Within GFN1-xTB (tight binding), 2H-silicon is found to have a shear modulus (Hill average) of 44.79 GPa, a Young's modulus (Hill average) of 113.9 GPa, an elastic constant C11 of 150.7 GPa, an elastic constant C12 of 53.47 GPa, an elastic constant C13 of 41.73 GPa and an elastic constant C33 of 171.1 GPa. Measurements on Si (Fd-3m) find a shear modulus of 66.2 GPa and a Young's modulus of 179 GPa. Within DFT-PBE, cubic barium zirconate (Pm-3m) is found to have a shear modulus (Hill average) of 94.40 GPa, a Young's modulus (Hill average) of 233.8 GPa, an elastic constant C11 of 289.8 GPa, an elastic constant C12 of 78.30 GPa and an elastic constant C44 of 87.50 GPa. Experiment gives it a shear modulus of 103 GPa and a Young's modulus of 243 GPa. Within PET-MAD-S 1.6 (machine-learned potential), Ag3Bi2AsSe6 (P-3m1) is found to have a shear modulus (Hill average) of 20.04 GPa, a Young's modulus (Hill average) of 54.11 GPa, an elastic constant C11 of 96.19 GPa, an elastic constant C12 of 47.14 GPa, an elastic constant C13 of 47.20 GPa and an elastic constant C33 of 72.81 GPa. Within rVV10, PbO-type iron telluride (remark: doubtful: the cells may be in different spin or electronic states, so their differences needn't come from the stated change) is found to have a shear modulus (Hill average) of 22.32 GPa, a Young's modulus (Hill average) of 57.04 GPa, an elastic constant C11 of 96.16 GPa, an elastic constant C12 of 53.93 GPa, an elastic constant C13 of 26.03 GPa and an elastic constant C33 of 39.06 GPa. Pb4SSeTe2 (P2/m) was studied in PET-MAD-S 1.6 (machine-learned potential), where its shear modulus (Hill average) equals 22.20 GPa and its Young's modulus (Hill average) equals 57.13 GPa. rocksalt boron nitride was studied in DFT (LDA), where its shear modulus (Hill average) equals 358.6 GPa, its Young's modulus (Hill average) equals 835.6 GPa, its energy relative to the R3m structure equals 1644 meV/atom and its Poisson's ratio (Hill average) equals 0.165. Experiment gives BN (cubic, F-43m) a shear modulus of 405 GPa (polycrystal, 298 K) and a Poisson's ratio of 0.15. Experiment gives BN (hexagonal, P63/mmc) a Young's modulus of 33.8 GPa (ceramic, 298 K, hot-pressed, perpendicular to pressing direction). Within MACE-MPA-0 (machine-learned potential), NbPtSi (F-43m) is found to have a shear modulus (Hill average) of 18.99 GPa, a Young's modulus (Hill average) of 55.07 GPa, an elastic constant C11 of 214.1 GPa, an elastic constant C12 of 169.6 GPa, an elastic constant C44 of 17.06 GPa and a Poisson's ratio (Hill average) of 0.450. TiTaC2 (P4/mmm) was studied in PET-OMAD-S (machine-learned potential), where its shear modulus (Hill average) equals 171.1 GPa, its Young's modulus (Hill average) equals 423.9 GPa, its elastic constant C11 equals 489.2 GPa, its elastic constant C12 equals 217.1 GPa, its elastic constant C13 equals 100.0 GPa and its elastic constant C33 equals 623.7 GPa. BaPbTi2O6 (Fm-3m) was studied in DFT-PBEsol, where its shear modulus (Hill average) equals 107.6 GPa, its Young's modulus (Hill average) equals 270.4 GPa, its elastic constant C11 equals 316.4 GPa, its elastic constant C12 equals 119.9 GPa and its elastic constant C44 equals 114.3 GPa. Within SevenNet-0 (machine-learned potential), Sn2Ge3Pb3 (Pm) is found to have a shear modulus (Hill average) of 7.68 GPa and a Young's modulus (Hill average) of 21.56 GPa. Within PET-OMat-S (machine-learned potential), AgHgClBr (P3m1) is found to have a shear modulus (Hill average) of 1.40 GPa, a Young's modulus (Hill average) of 4.10 GPa, an elastic constant C11 of 18.51 GPa, an elastic constant C12 of 16.70 GPa, an elastic constant C13 of 21.19 GPa and an elastic constant C33 of 40.26 GPa. titanium nitride (Fm-3m) (cell parameters taken from ZrN) was studied in PET-MAD-S 1.6 (machine-learned potential), where its shear modulus (Hill average) equals 78.15 GPa, its Young's modulus (Hill average) equals 181.5 GPa, its elastic constant C11 equals 144.3 GPa, its elastic constant C12 equals 61.92 GPa, its elastic constant C44 equals 119.8 GPa and its Poisson's ratio (Hill average) equals 0.162. In experiments on unstrained TiN (NaCl type, Fm-3m), the Young's modulus is 390 GPa. In experiments on unstrained TiN (cubic, Fm-3m), the shear modulus is 192 GPa and the Poisson's ratio is 0.19.